crystal	space group	case	experiment	method	remark	result
6H-ZnS(10-10) slab	P6<sub>3</sub>mc	7.8 Å film	-	GGA-PBE	-	mean distance to the closest neighbouring atom 2.237 Å; film thickness t from the outermost nuclear positions 7.165 Å; shortest interatomic contact 2.097 Å
Ga4PAsSb2	Cm	(010) surface, 10.3 Å film	-	GGA-PBEsol	-	E<sub>vac</sub> − E<sub>CBM</sub> 4.19 eV
B2 MgY(110) slab	-	16.1 Å film	-	GGA-PBE	-	work function 3.57 eV
K<sub>2</sub>BiSbTe<sub>4</sub>(010) slab	C2/m	11.2 Å film	-	GGA-PBE	-	calculated smallest direct gap 0.949 eV
hafnium tin oxide (HfSnO<sub>4</sub>)	P2<sub>1</sub>/m	(010) slab, 7.0 Å film	-	PBE0@PBE	-	E<sub>vac</sub> − E<sub>CBM</sub> 3.64 eV
Mg2CdZn3S6	P3m1	neutral S vacancy (site 2 of 6), 36-atom cell, from the pure elements	-	PBE+D3	doubtful: it includes the strain energy of another functional's geometry	ΔE<sub>f</sub> 4.31 eV
1T-NiTe2	P-3m1	(10-11) surface, 11.1 Å film	bulk NiTe2 (P-3m1): band gap 0 eV (a metal, no gap)	DFT-LDA	-	calculated band gap 0.00 eV
Zn3Al2SnO8	Cm	Ga substituting for Al (site 2 of 2), 1 in 4	-	r2SCAN+SOC	doubtful: it includes the strain energy of another functional's geometry	ΔE<sub>sub</sub> 2.94 eV